Calculated properties

- MgZn3S4 [R3m]: revTPSS (remark: doubtful: it includes the strain energy of another functional's geometry) formation energy -0.90 eV/atom
- trigonal SSe7W4 [#156], under biaxial strain of -2% in the (0001) plane: PBE+D3(BJ) mean atomic volume 18.8 Å3/atom
- monoclinic HfNb2O8Zr [#10], uniaxial strain ∥ [010]: +1.5%: PBE mean atomic volume 10.8 Å3/atom
- monoclinic NbO4Y [#13], under biaxial strain of -2% in the (010) plane: PBEsol mean atomic volume 11.8 Å3/atom [lab value: unstrained NbO4Y (C2/c): volume = 12.22 Å³/atom (diffraction)]
- D019 GaTi3 [#194]: PBE (remark: without LO-TO splitting) ω_max(Γ) 279 cm⁻¹
- rhombohedral HfO6Pb2Zr [#160]: PBEsol C13 88.31 GPa, C33 195.4 GPa, C44 51.23 GPa
- HfV2O6 [C222]: PBE total magnetic moment per atom 0.22 μ_B/atom
- trigonal AlAsPTl [#156]: PBE+D3(BJ) (remark: doubtful: it includes the strain energy of another functional's geometry) formation energy -0.07 eV/atom